Relaxed structures from a DFT study of interstitial Ar in As2Te3 (C2/m)

They can include metastable forms and reference structures, such as a clean host or a free molecule. Learned potentials proposed many of the starting structures, and made any amorphous part.

A periodic cell (ArAs20Te30), relaxed in r2SCAN+rVV10 with forces of up to 0.11 eV/Å left:
51
Lattice="-0.8559 0 9.9521 7.3066 -10.0542 0.0239 7.3066 10.0542 0.0239" pbc="T T T"
Ar 7.308 -4.041 0.026
Te 5.035 -6.092 0.39
Te 5.044 -1.955 0.377
Te 12.797 0.148 0.401
Te 5.501 1.863 0.37
Te 5.565 6.034 0.433
As 2.602 -1.954 1.367
As 9.903 3.964 1.4
As 10.375 -4.023 1.486
As 10.312 -0.025 1.48
As 3.02 2.035 1.451
Te 7.551 -7.874 2.816
Te 7.546 -0.166 2.817
Te 7.261 3.94 2.799
Te 7.267 8.127 2.794
Te 7.632 -4.02 3.162
Te 3.44 -4.021 3.307
Te 3.591 -0.051 3.387
Te 10.891 2.059 3.41
Te 11.127 -1.998 3.49
Te 3.818 4.009 3.464
As 1.102 0.053 4.217
As 8.404 1.958 4.245
As 8.281 6.033 4.196
As 8.687 -6.079 4.476
As 8.689 -1.962 4.476
As 5.068 -6.079 5.525
As 5.07 -1.961 5.526
As 12.658 0.055 5.786
As 5.353 1.96 5.756
As 5.48 6.036 5.806
Te 2.631 -1.999 6.512
Te 9.937 4.007 6.536
Te 10.169 -0.049 6.617
Te 2.867 2.063 6.591
Te 10.321 -4.018 6.693
Te 6.122 -4.021 6.843
Te 6.206 -7.873 7.187
Te 6.213 -0.165 7.183
Te 6.499 3.938 7.202
Te 6.493 8.126 7.21
As 3.384 -4.023 8.514
As 3.441 -0.025 8.52
As 11.155 -1.952 8.632
As 10.744 2.034 8.553
As 3.859 3.965 8.602
Te 8.726 -6.094 9.612
Te 8.715 -1.959 9.621
Te 0.958 0.146 9.603
Te 8.26 1.86 9.631
Te 8.193 6.031 9.57

A periodic cell (ArAs20Te30, charge +2), relaxed in r2SCAN+rVV10 with forces of up to 0.11 eV/Å left:
51
Lattice="-0.8559 0 9.9521 7.3066 -10.0542 0.0239 7.3066 10.0542 0.0239" pbc="T T T"
Te 5.633 -2.09 0.156
Te 5.45 5.906 0.197
Te 12.675 -0.001 0.332
Te 5.568 2.043 0.305
Te 5.455 -6.02 0.376
As 10.136 -4.193 1.23
As 10.042 0.053 1.221
As 3.089 -2.027 1.449
As 3.025 1.975 1.43
As 10.225 4.044 1.478
Te 7.169 0.222 2.187
Te 7.487 -4.155 2.659
Te 7.694 -8.11 2.826
Ar 12.168 -2.202 2.841
Te 7.597 4.208 2.805
Te 8.023 8.029 2.843
Te 3.983 -4.12 3.347
Te 3.782 4.124 3.337
Te 3.961 0.021 3.375
Te 10.83 1.892 3.371
As 7.33 -1.887 3.998
As 8.287 1.947 3.998
As 8.651 -6.075 4.296
As 1.517 0.039 4.372
As 8.86 6.014 4.432
Te 9.739 -1.822 4.72
As 5.169 -6.054 5.574
As 4.962 -2.04 5.619
As 5.142 1.955 5.558
As 5.132 5.977 5.725
As 12.469 0.03 5.774
Te 2.686 1.991 6.498
Te 10.035 3.937 6.574
Te 9.907 0.128 6.719
Te 9.979 -4.197 6.777
Te 2.541 -2.009 6.763
Te 6.181 -4.057 6.99
Te 6.211 -0.039 6.976
Te 6.298 -8.078 7.124
Te 6.205 3.992 7.116
Te 6.188 8.044 7.144
As 3.549 -4.023 8.43
As 3.637 3.957 8.43
As 10.903 -2.095 8.591
As 3.739 -0.072 8.646
As 11.098 2.129 8.708
Te 8.346 -2.077 9.503
Te 8.365 -6.12 9.612
Te 8.433 2.042 9.565
Te 1.206 -0.015 9.735
Te 8.432 6.04 9.717

A periodic cell (ArAs20Te30, charge +2), relaxed in r2SCAN+rVV10 with forces of up to 0.22 eV/Å left:
51
Lattice="-0.8559 0 9.9521 7.3066 -10.0542 0.0239 7.3066 10.0542 0.0239" pbc="T T T"
Te 5.343 -6.093 0.355
Te 5.349 2.072 0.352
Te 12.625 -0.045 0.601
Te 5.318 6.085 0.58
As 2.731 2.127 1.251
As 10.034 3.908 1.273
As 10.027 -3.998 1.658
As 10.026 -0.023 1.651
As 3.866 -2.009 1.855
Te 8.54 8.044 1.959
Te 7.189 -4.143 2.469
Te 7.188 0.12 2.469
Te 7.41 -8.154 2.715
Te 7.407 4.142 2.714
Te 3.849 -4.156 3.471
Te 3.848 0.133 3.476
Te 10.739 1.977 3.58
Te 3.437 4.054 3.562
Ar 5.904 8.052 3.562
Te 10.173 -2.009 3.773
As 1.305 -0.091 4.036
As 7.68 -2.011 4.088
As 8.612 6.127 4.062
As 8.182 -6.046 4.165
As 8.178 2.028 4.162
As 4.938 -2.01 5.657
As 5.352 -6.223 5.799
As 5.352 2.203 5.794
As 5.503 5.978 6.025
As 12.808 0.061 6.055
Te 2.861 2.101 6.593
Te 10.166 3.937 6.617
Te 10.288 -3.991 6.66
Te 2.577 -2.012 6.717
Te 10.285 -0.023 6.66
Te 6.108 -4.03 7.145
Te 6.11 0.01 7.143
Te 6.411 -8.015 7.565
Te 6.414 4.001 7.554
Te 6.326 8.046 7.614
As 3.6 -4.162 8.45
As 3.604 0.147 8.454
As 11.029 -2.007 8.612
As 10.934 1.855 8.709
As 3.63 4.184 8.685
Te 8.326 -5.895 9.637
Te 0.979 0.112 9.58
Te 8.324 1.877 9.636
Te 8.282 5.923 9.603
Te 8.319 -2.016 9.716
Te 5.471 -2.011 9.818

A periodic cell (ArAs20Te30, charge +1, atomic moments summing to 0.6 μB), relaxed in r2SCAN+rVV10 with forces of up to 0.12 eV/Å left:
51
Lattice="-0.8559 0 9.9521 7.3066 -10.0542 0.0239 7.3066 10.0542 0.0239" pbc="T T T"
Te 5.742 -2.033 0.074
Te 5.491 2.125 0.265
Te 5.36 5.991 0.281
Te 5.436 -6.133 0.363
Te 12.62 -0.045 0.448
As 10.074 -4.086 1.28
As 9.989 -0.053 1.359
As 3.011 2.041 1.409
As 3.251 -2.016 1.452
As 10.235 3.97 1.456
Te 7.142 0.253 2.191
Te 7.243 -4.274 2.42
Te 8.169 8.09 2.719
Te 7.634 -8.15 2.823
Te 7.549 4.215 2.764
Ar 12.455 -2.3 3.172
Te 3.648 4.178 3.334
Te 3.938 -4.162 3.379
Te 3.985 0.1 3.377
Te 10.781 1.881 3.409
As 7.255 -1.972 3.822
As 8.232 1.976 4.007
As 8.456 -6.014 4.148
Te 9.69 -1.905 4.235
As 1.547 0.061 4.372
As 8.792 6.036 4.361
As 4.951 -2.059 5.598
As 5.173 2.017 5.61
As 5.22 -6.12 5.673
As 12.598 -0.003 5.849
As 5.279 5.979 5.846
Te 2.7 2.046 6.522
Te 10.065 3.935 6.623
Te 10.065 -4.064 6.66
Te 10.057 0.062 6.651
Te 2.587 -2.026 6.782
Te 6.227 -0.019 6.92
Te 6.225 -4.06 6.976
Te 6.312 -8.086 7.285
Te 6.252 3.978 7.282
Te 6.263 8.037 7.316
As 3.636 -4.085 8.501
As 3.577 4.069 8.461
As 10.863 -2.012 8.568
As 3.725 -0.042 8.559
As 10.931 1.935 8.649
Te 8.311 -2.026 9.464
Te 8.347 -6.049 9.614
Te 8.353 1.956 9.627
Te 1.237 -0.033 9.741
Te 8.505 6.057 9.749

A periodic cell (ArAs20Te30), relaxed in r2SCAN+rVV10:
51
Lattice="-0.8559 0 9.9521 7.3066 -10.0542 0.0239 7.3066 10.0542 0.0239" pbc="T T T"
Ar 7.954 -1.998 0.101
Te 5.254 -5.912 0.349
Te 5.255 1.887 0.342
Te 4.892 -2.014 0.557
Te 13.107 0.618 0.593
Te 5.8 5.414 0.584
As 10.603 -4.146 1.315
As 10.602 0.125 1.307
As 2.417 -2.017 1.411
As 2.701 1.961 1.433
As 10.007 4.067 1.463
Te 7.099 8.049 2.925
Te 7.44 -7.856 2.954
Te 7.626 -4.05 3.001
Te 7.624 0.033 3.006
Te 7.436 3.832 2.958
Te 3.409 -3.98 3.342
Te 3.413 -0.048 3.337
Te 11.138 2.089 3.477
Te 3.828 3.946 3.458
Te 11.133 -2.009 3.62
As 0.949 0.051 4.264
As 8.247 5.986 4.287
As 8.579 -2.01 4.396
As 8.738 -5.881 4.606
As 8.744 1.86 4.608
As 4.893 5.979 5.449
As 12.213 0.058 5.49
As 5.055 -6.003 5.596
As 5.053 1.982 5.593
As 5.147 -2.013 5.746
Te 2.631 -2.014 6.502
Te 9.863 -4.069 6.635
Te 9.871 0.047 6.637
Te 2.598 1.979 6.601
Te 9.904 4.053 6.623
Te 6.112 8.041 6.827
Te 6.091 -7.937 7.067
Te 6.091 3.92 7.057
Te 6.109 -3.992 7.227
Te 6.112 -0.026 7.218
As 10.818 2.19 8.441
As 3.518 3.844 8.419
As 3.443 -3.977 8.615
As 3.446 -0.049 8.612
Te 10.011 -2.017 9.279
As 5.29 8.041 9.409
Te 0.883 0.084 9.585
Te 8.186 5.945 9.608
Te 8.389 -5.888 9.695
Te 8.384 1.865 9.692

A periodic cell (ArAs20Te30, charge -2), relaxed in r2SCAN+rVV10:
51
Lattice="-0.8559 0 9.9521 7.3066 -10.0542 0.0239 7.3066 10.0542 0.0239" pbc="T T T"
Te 5.248 -5.848 0.357
Te 5.249 1.828 0.357
Te 4.812 -2.015 0.567
Te 13.093 0.649 0.588
Te 5.787 5.38 0.578
As 10.639 -4.062 1.412
As 2.272 -2.018 1.44
As 10.639 0.04 1.408
As 2.725 2.054 1.472
As 10.027 3.977 1.503
Te 7.459 -7.617 2.883
Te 7.459 3.592 2.897
Te 7.676 -4.06 2.955
Te 7.676 0.045 2.967
Te 7.092 8.043 3.004
Te 3.259 -3.996 3.341
Te 3.262 -0.022 3.338
Te 11.186 2.114 3.44
Te 3.872 3.918 3.415
Te 11.143 -2.013 3.594
As 0.773 0.246 4.195
As 8.073 5.794 4.224
As 8.614 -2.012 4.338
As 8.802 -5.844 4.583
As 8.814 1.821 4.597
As 5.015 -5.89 5.6
As 5.004 1.868 5.596
As 5.147 -2.014 5.708
As 12.602 0.267 5.741
As 5.283 5.765 5.709
Te 2.615 -2.012 6.439
Te 10.141 -4.097 6.622
Te 10.15 0.071 6.621
Te 2.546 1.971 6.584
Te 9.858 4.068 6.607
Te 6.257 8.04 6.933
Te 6.182 -7.714 7.128
Te 6.178 3.699 7.122
Te 6.142 -3.98 7.174
Te 6.138 -0.041 7.164
As 3.494 3.829 8.446
As 10.802 2.206 8.47
As 3.353 -3.927 8.641
As 3.354 -0.099 8.64
Te 10.076 -2.015 9.323
Te 0.842 0.124 9.563
Te 8.147 5.901 9.587
As 5.348 8.035 9.608
Te 8.405 -5.853 9.661
Te 8.407 1.831 9.659
Ar 7.079 -1.987 9.971

A periodic cell (ArAs20Te30, charge +2), relaxed in HSE06 with forces of up to 0.12 eV/Å left:
51
Lattice="-0.8559 0 9.9521 7.3066 -10.0542 0.0239 7.3066 10.0542 0.0239" pbc="T T T"
Te 5.64 -2.085 0.134
Te 5.417 5.903 0.16
Te 12.639 0.006 0.297
Te 5.564 2.015 0.302
Te 5.444 -6.015 0.376
As 10.156 -4.196 1.211
As 10.058 0.051 1.22
As 3.113 -2.029 1.442
As 3.059 1.975 1.444
As 10.244 4.042 1.49
Te 7.192 0.212 2.188
Te 7.518 -4.14 2.647
Te 7.729 -8.105 2.82
Ar 12.208 -2.215 2.828
Te 7.614 4.199 2.778
Te 8.053 8.027 2.832
Te 3.969 -4.138 3.331
Te 3.787 4.118 3.328
Te 3.952 0.022 3.367
Te 10.815 1.902 3.368
As 7.33 -1.871 3.987
As 8.293 1.945 3.975
As 8.673 -6.067 4.271
As 1.53 0.04 4.34
As 8.867 6.001 4.396
Te 9.754 -1.811 4.72
As 5.147 -6.057 5.599
As 5.125 1.965 5.577
As 4.952 -2.038 5.658
As 5.113 5.985 5.742
As 12.436 0.032 5.785
Te 2.692 1.983 6.491
Te 10.041 3.959 6.581
Te 9.905 0.117 6.709
Te 9.994 -4.204 6.784
Te 2.551 -2.014 6.775
Te 6.154 -4.042 7.001
Te 6.19 -0.046 6.973
Te 6.242 -8.079 7.136
Te 6.169 3.992 7.129
Te 6.158 8.053 7.151
As 3.53 -4.007 8.432
As 3.62 3.945 8.414
As 10.871 -2.111 8.591
As 3.744 -0.069 8.666
As 11.061 2.156 8.727
Te 8.346 -2.079 9.522
Te 8.395 -6.13 9.634
Te 8.435 2.034 9.599
Te 1.243 -0.025 9.769
Te 8.455 6.057 9.752

A periodic cell (ArAs20Te30), relaxed in HSE06:
51
Lattice="-0.8559 0 9.9521 7.3066 -10.0542 0.0239 7.3066 10.0542 0.0239" pbc="T T T"
Ar 7.308 -4.031 0.026
Te 5.479 1.867 0.344
Te 5.027 -6.092 0.367
Te 5.033 -1.953 0.364
Te 12.778 0.143 0.368
Te 5.547 6.035 0.392
As 2.617 -1.941 1.38
As 9.92 3.949 1.407
As 10.393 -4.022 1.485
As 10.325 -0.025 1.478
As 3.028 2.038 1.457
Te 7.583 -7.895 2.83
Te 7.581 -0.15 2.832
Te 7.287 3.944 2.814
Te 7.293 8.123 2.811
Te 7.667 -4.02 3.199
Te 3.44 -4.025 3.304
Te 3.575 -0.056 3.385
Te 10.877 2.065 3.407
Te 11.135 -1.99 3.475
Te 3.828 4.003 3.452
As 1.117 0.046 4.226
As 8.307 6.032 4.194
As 8.418 1.964 4.251
As 8.715 -6.087 4.47
As 8.717 -1.955 4.472
As 5.042 -6.087 5.531
As 5.042 -1.955 5.53
As 5.34 1.965 5.75
As 12.643 0.048 5.776
As 5.454 6.037 5.808
Te 2.624 -1.99 6.527
Te 9.929 4 6.548
Te 10.185 -0.055 6.618
Te 2.882 2.067 6.594
Te 10.32 -4.023 6.698
Te 6.089 -4.021 6.805
Te 6.175 -7.894 7.172
Te 6.178 -0.149 7.168
Te 6.472 3.944 7.186
Te 6.467 8.124 7.193
As 3.365 -4.021 8.515
As 3.43 -0.027 8.522
As 10.735 2.035 8.548
As 11.14 -1.94 8.62
As 3.841 3.95 8.596
Te 8.733 -6.095 9.635
Te 8.725 -1.955 9.636
Te 0.979 0.142 9.635
Te 8.211 6.032 9.612
Te 8.282 1.866 9.657

A periodic cell (ArAs20Te30, charge +2), relaxed in HSE06:
51
Lattice="-0.8559 0 9.9521 7.3066 -10.0542 0.0239 7.3066 10.0542 0.0239" pbc="T T T"
Te 5.328 -6.089 0.322
Te 5.33 2.069 0.324
Te 12.607 -0.03 0.581
Te 5.301 6.07 0.56
As 2.737 2.116 1.231
As 10.044 3.918 1.252
As 10.029 -4.015 1.66
As 10.029 -0.003 1.654
As 3.858 -2.008 1.817
Te 8.573 8.045 2.014
Te 7.208 -4.144 2.443
Te 7.205 0.121 2.441
Te 7.44 -8.155 2.689
Te 7.439 4.14 2.687
Te 3.837 -4.135 3.43
Te 3.836 0.114 3.437
Te 10.729 1.975 3.594
Te 3.428 4.057 3.57
Ar 5.929 8.049 3.597
Te 10.177 -2.01 3.744
As 7.688 -2.01 4.043
As 1.319 -0.077 4.035
As 8.191 -6.051 4.133
As 8.185 2.031 4.13
As 8.626 6.11 4.059
As 4.953 -2.008 5.695
As 5.341 -6.228 5.805
As 5.339 2.21 5.802
As 12.791 0.054 6.094
As 5.483 5.982 6.068
Te 2.873 2.076 6.598
Te 10.18 3.962 6.618
Te 10.287 -3.987 6.683
Te 2.594 -2.01 6.726
Te 10.289 -0.03 6.681
Te 6.086 -4.037 7.162
Te 6.086 0.019 7.163
Te 6.371 -8.006 7.575
Te 6.372 3.99 7.569
Te 6.275 8.044 7.668
As 3.584 -4.172 8.448
As 3.586 0.158 8.455
As 11.015 -2.008 8.609
As 10.924 1.851 8.717
As 3.618 4.187 8.696
Te 0.998 0.113 9.6
Te 8.34 1.888 9.649
Te 8.307 5.924 9.623
Te 8.34 -5.907 9.652
Te 5.525 -2.01 9.773
Te 8.327 -2.013 9.761

A periodic cell (ArAs20Te30, charge +1, net moment 1 μB), relaxed in HSE06:
51
Lattice="-0.8559 0 9.9521 7.3066 -10.0542 0.0239 7.3066 10.0542 0.0239" pbc="T T T"
Te 5.744 -2.032 0.047
Te 5.425 -6.126 0.339
Te 5.481 2.108 0.253
Te 5.335 5.972 0.252
Te 12.591 -0.035 0.417
As 10.084 -4.101 1.257
As 9.995 -0.031 1.343
As 3.265 -2.017 1.444
As 3.036 2.036 1.409
As 10.259 3.971 1.459
Te 7.156 0.244 2.19
Te 7.285 -4.249 2.418
Te 7.578 4.201 2.741
Te 8.197 8.093 2.727
Te 7.658 -8.147 2.805
Ar 12.491 -2.339 3.154
Te 3.636 4.175 3.334
Te 3.935 -4.16 3.367
Te 3.982 0.102 3.374
Te 10.765 1.884 3.411
As 7.266 -1.958 3.821
As 8.241 1.966 3.991
As 8.468 -6.001 4.124
Te 9.709 -1.86 4.253
As 8.807 6.023 4.33
As 1.561 0.075 4.352
As 4.956 -2.055 5.637
As 5.151 2.034 5.635
As 5.179 -6.126 5.679
As 12.565 -0.021 5.855
As 5.26 5.994 5.872
Te 2.705 2.038 6.526
Te 10.053 3.945 6.635
Te 10.071 -4.063 6.675
Te 10.059 0.051 6.66
Te 2.594 -2.031 6.79
Te 6.208 -0.019 6.931
Te 6.196 -4.062 6.986
Te 6.255 -8.083 7.258
Te 6.207 3.973 7.29
Te 6.239 8.04 7.325
As 3.624 -4.079 8.507
As 3.569 4.057 8.456
As 10.848 -2.029 8.583
As 3.725 -0.053 8.569
As 10.919 1.953 8.654
Te 8.32 -2.026 9.474
Te 8.364 -6.057 9.636
Te 8.368 1.963 9.653
Te 1.273 -0.042 9.769
Te 8.53 6.065 9.783

A periodic cell (ArAs20Te30), relaxed in HSE06:
51
Lattice="-0.8559 0 9.9521 7.3066 -10.0542 0.0239 7.3066 10.0542 0.0239" pbc="T T T"
Ar 7.946 -2.002 0.073
Te 5.224 -5.905 0.326
Te 5.226 1.882 0.323
Te 4.872 -2.013 0.528
Te 5.805 5.396 0.536
Te 13.115 0.638 0.55
As 10.638 -4.154 1.301
As 10.642 0.134 1.298
As 2.424 -2.016 1.411
As 2.713 1.948 1.429
As 10.022 4.079 1.458
Te 7.457 -7.871 2.94
Te 7.455 3.847 2.941
Te 7.655 -4.044 3.011
Te 7.656 0.025 3.016
Te 7.096 8.045 2.964
Te 3.389 -3.966 3.326
Te 3.394 -0.057 3.328
Te 11.127 2.09 3.474
Te 3.816 3.947 3.454
Te 11.104 -2.009 3.667
As 0.961 0.042 4.271
As 8.261 5.99 4.293
As 8.58 -2.012 4.431
As 8.739 -5.897 4.578
As 8.744 1.878 4.578
As 12.206 0.053 5.493
As 4.886 5.981 5.456
As 5.051 -5.987 5.618
As 5.051 1.964 5.617
As 5.108 -2.012 5.744
Te 2.61 -2.011 6.51
Te 9.876 -4.101 6.626
Te 9.883 0.08 6.624
Te 2.618 1.973 6.615
Te 9.923 4.06 6.638
Te 6.086 8.041 6.862
Te 6.077 -7.933 7.057
Te 6.078 3.912 7.051
Te 6.073 -3.996 7.209
Te 6.073 -0.025 7.206
As 10.816 2.194 8.435
As 3.514 3.838 8.414
As 3.418 -3.974 8.607
As 3.42 -0.048 8.605
Te 10.046 -2.011 9.321
As 5.311 8.044 9.443
Te 0.892 0.086 9.606
Te 8.197 5.942 9.631
Te 8.417 -5.885 9.713
Te 8.416 1.859 9.713

A periodic cell (ArAs20Te30, charge -2), relaxed in HSE06:
51
Lattice="-0.8559 0 9.9521 7.3066 -10.0542 0.0239 7.3066 10.0542 0.0239" pbc="T T T"
Te 5.218 -5.846 0.357
Te 5.217 1.821 0.356
Te 13.101 0.674 0.541
Te 5.792 5.36 0.527
Te 4.786 -2.013 0.555
As 10.686 -4.061 1.379
As 10.687 0.042 1.373
As 2.276 -2.015 1.483
As 2.736 2.066 1.489
As 10.041 3.962 1.519
Te 7.477 -7.615 2.881
Te 7.478 3.59 2.886
Te 7.72 -4.029 2.966
Te 7.72 0.009 2.973
Te 7.124 8.045 3.041
Te 3.248 -4.009 3.343
Te 3.253 -0.015 3.342
Te 11.189 2.109 3.428
Te 3.877 3.923 3.401
Te 11.189 -2.012 3.59
As 0.79 0.272 4.193
As 8.09 5.767 4.216
As 8.695 -2.013 4.35
As 8.822 -5.832 4.552
As 8.827 1.809 4.56
As 4.995 -5.86 5.616
As 4.993 1.841 5.613
As 5.044 -2.011 5.713
As 12.576 0.291 5.731
As 5.259 5.742 5.698
Te 2.551 -2.011 6.478
Te 10.152 -4.121 6.621
Te 10.158 0.098 6.619
Te 2.549 1.959 6.589
Te 9.857 4.077 6.614
Te 6.167 8.04 6.969
Te 6.166 -7.705 7.103
Te 6.162 3.692 7.098
Te 6.083 -3.957 7.157
Te 6.085 -0.061 7.152
As 3.497 3.797 8.448
As 10.806 2.236 8.47
As 3.316 -3.926 8.653
As 3.315 -0.1 8.652
Te 10.105 -2.012 9.346
Te 0.847 0.116 9.608
Te 8.153 5.909 9.635
As 5.366 8.039 9.605
Te 8.447 -5.859 9.669
Te 8.45 1.834 9.665
Ar 7.08 -1.997 9.945

A periodic cell (ArAs20Te30, charge +2), relaxed in DD-RSH-CAM:
51
Lattice="-0.8559 0 9.9521 7.3066 -10.0542 0.0239 7.3066 10.0542 0.0239" pbc="T T T"
Te 5.655 -2.086 0.131
Te 5.427 5.9 0.171
Te 12.652 0.005 0.311
Te 5.57 2.028 0.306
Te 5.45 -6.005 0.383
As 10.136 -4.193 1.211
As 10.045 0.048 1.225
As 3.111 -2.03 1.443
As 3.035 1.98 1.448
As 10.224 4.037 1.494
Te 7.185 0.212 2.18
Te 7.5 -4.155 2.647
Te 7.725 -8.104 2.822
Ar 12.21 -2.217 2.832
Te 7.61 4.206 2.794
Te 8.05 8.026 2.84
Te 3.984 -4.132 3.343
Te 3.802 4.12 3.329
Te 3.964 0.021 3.369
Te 10.827 1.894 3.374
As 7.331 -1.876 3.991
As 8.288 1.943 3.992
As 8.681 -6.072 4.294
As 1.532 0.036 4.362
As 8.875 6.01 4.432
Te 9.759 -1.81 4.729
As 5.152 -6.051 5.575
As 4.952 -2.039 5.631
As 5.122 1.962 5.552
As 5.118 5.972 5.731
As 12.439 0.041 5.777
Te 2.675 1.984 6.486
Te 10.033 3.948 6.571
Te 9.897 0.126 6.722
Te 9.982 -4.2 6.777
Te 2.535 -2.01 6.767
Te 6.152 -4.045 7.002
Te 6.191 -0.042 6.969
Te 6.263 -8.071 7.138
Te 6.183 3.981 7.131
Te 6.161 8.051 7.15
As 3.543 -4.019 8.432
As 3.628 3.946 8.414
As 10.886 -2.099 8.579
As 3.75 -0.064 8.652
As 11.079 2.146 8.716
Te 8.34 -2.079 9.51
Te 8.377 -6.135 9.619
Te 8.428 2.044 9.588
Te 8.443 6.054 9.748
Te 1.23 -0.025 9.76

A periodic cell (ArAs20Te30), relaxed in DD-RSH-CAM:
51
Lattice="-0.8559 0 9.9521 7.3066 -10.0542 0.0239 7.3066 10.0542 0.0239" pbc="T T T"
Ar 7.307 -4.026 0.026
Te 5.495 1.856 0.339
Te 5.032 -6.091 0.36
Te 5.035 -1.952 0.359
Te 12.797 0.157 0.364
Te 5.582 6.035 0.384
As 2.6 -1.93 1.372
As 9.904 3.939 1.397
As 10.403 -4.023 1.479
As 10.311 -0.023 1.484
As 3.011 2.035 1.461
Te 7.323 3.94 2.841
Te 7.324 8.124 2.841
Te 7.622 -7.871 2.875
Te 7.62 -0.176 2.878
Te 7.722 -4.022 3.177
Te 3.502 -4.022 3.305
Te 3.624 -0.051 3.386
Te 10.929 2.06 3.408
Te 11.203 -1.993 3.481
Te 3.895 4.007 3.457
As 8.358 6.029 4.232
As 1.157 0.044 4.27
As 8.463 1.963 4.294
As 8.785 -6.058 4.514
As 8.788 -1.989 4.517
As 4.972 -6.056 5.486
As 4.972 -1.989 5.486
As 12.602 0.048 5.733
As 5.297 1.967 5.707
As 5.402 6.036 5.77
Te 2.556 -1.994 6.521
Te 9.862 4.005 6.543
Te 10.134 -0.049 6.616
Te 2.832 2.062 6.593
Te 10.258 -4.019 6.696
Te 6.035 -4.024 6.827
Te 6.137 -7.869 7.126
Te 6.14 -0.174 7.123
Te 6.435 3.941 7.16
Te 6.435 8.125 7.163
As 3.355 -4.022 8.522
As 3.445 -0.025 8.517
As 10.751 2.033 8.543
As 11.157 -1.929 8.628
As 3.855 3.941 8.605
Te 8.726 -6.094 9.642
Te 8.724 -1.954 9.642
Te 0.96 0.156 9.639
Te 8.176 6.033 9.618
Te 8.265 1.854 9.661

A periodic cell (ArAs20Te30, charge +2), relaxed in DD-RSH-CAM:
51
Lattice="-0.8559 0 9.9521 7.3066 -10.0542 0.0239 7.3066 10.0542 0.0239" pbc="T T T"
Te 5.336 -6.09 0.342
Te 5.339 2.073 0.343
Te 12.623 -0.025 0.583
Te 5.321 6.064 0.563
As 2.727 2.115 1.255
As 10.032 3.921 1.275
As 10.022 -4.013 1.655
As 10.021 -0.006 1.652
As 3.859 -2.009 1.825
Te 8.56 8.044 1.992
Te 7.188 -4.146 2.441
Te 7.184 0.124 2.438
Te 7.431 -8.158 2.692
Te 7.427 4.14 2.69
Te 3.862 -4.147 3.45
Te 3.86 0.128 3.457
Te 10.722 1.987 3.598
Te 3.422 4.047 3.576
Ar 5.93 8.05 3.583
Te 10.162 -2.012 3.768
As 1.332 -0.076 4.04
As 8.172 -6.052 4.135
As 7.65 -2.009 4.054
As 8.166 2.032 4.13
As 8.639 6.108 4.064
As 4.942 -2.008 5.665
As 5.356 -6.226 5.806
As 5.354 2.207 5.805
As 12.813 0.062 6.084
As 5.505 5.975 6.057
Te 2.874 2.079 6.589
Te 10.181 3.958 6.609
Te 10.294 -3.995 6.67
Te 2.583 -2.01 6.723
Te 10.296 -0.024 6.668
Te 6.09 -4.02 7.158
Te 6.09 0.003 7.159
Te 6.393 -8.007 7.584
Te 6.396 3.989 7.58
Te 6.316 8.044 7.644
As 3.587 -4.172 8.455
As 3.591 0.16 8.458
As 11.031 -2.009 8.612
As 10.931 1.867 8.699
As 3.626 4.172 8.677
Te 8.333 -5.911 9.645
Te 0.972 0.108 9.597
Te 8.33 1.891 9.64
Te 8.277 5.929 9.62
Te 8.321 -2.014 9.738
Te 5.489 -2.009 9.79

A periodic cell (ArAs20Te30, charge +1, net moment 1 μB), relaxed in DD-RSH-CAM:
51
Lattice="-0.8559 0 9.9521 7.3066 -10.0542 0.0239 7.3066 10.0542 0.0239" pbc="T T T"
Te 5.757 -2.028 0.043
Te 5.435 -6.127 0.348
Te 5.482 2.119 0.256
Te 5.343 5.973 0.265
Te 12.606 -0.034 0.434
As 10.064 -4.088 1.269
As 3.271 -2.019 1.45
As 9.987 -0.043 1.357
As 3.009 2.04 1.412
As 10.239 3.966 1.46
Te 7.149 0.243 2.19
Te 7.263 -4.267 2.409
Te 8.196 8.092 2.731
Te 7.656 -8.151 2.81
Te 7.575 4.206 2.751
Ar 12.5 -2.335 3.156
Te 3.648 4.174 3.332
Te 3.951 -4.157 3.381
Te 3.997 0.103 3.379
Te 10.773 1.875 3.423
As 7.258 -1.969 3.821
As 8.234 1.968 4.008
As 8.468 -6.006 4.138
Te 9.711 -1.88 4.229
As 1.565 0.069 4.378
As 8.814 6.031 4.359
As 4.951 -2.055 5.61
As 5.155 2.03 5.613
As 5.187 -6.122 5.663
As 12.572 -0.011 5.852
As 5.269 5.984 5.861
Te 2.691 2.041 6.519
Te 10.045 3.94 6.627
Te 10.063 -4.05 6.661
Te 10.056 0.061 6.666
Te 2.576 -2.029 6.783
Te 6.206 -0.012 6.931
Te 6.194 -4.061 6.989
Te 6.272 -8.074 7.27
Te 6.222 3.967 7.293
Te 6.247 8.038 7.324
As 3.638 -4.087 8.504
As 3.574 4.063 8.455
As 10.867 -2.02 8.574
As 3.729 -0.038 8.553
As 10.927 1.943 8.643
Te 8.317 -2.027 9.463
Te 8.347 -6.057 9.624
Te 8.355 1.965 9.645
Te 1.256 -0.045 9.76
Te 8.518 6.06 9.779
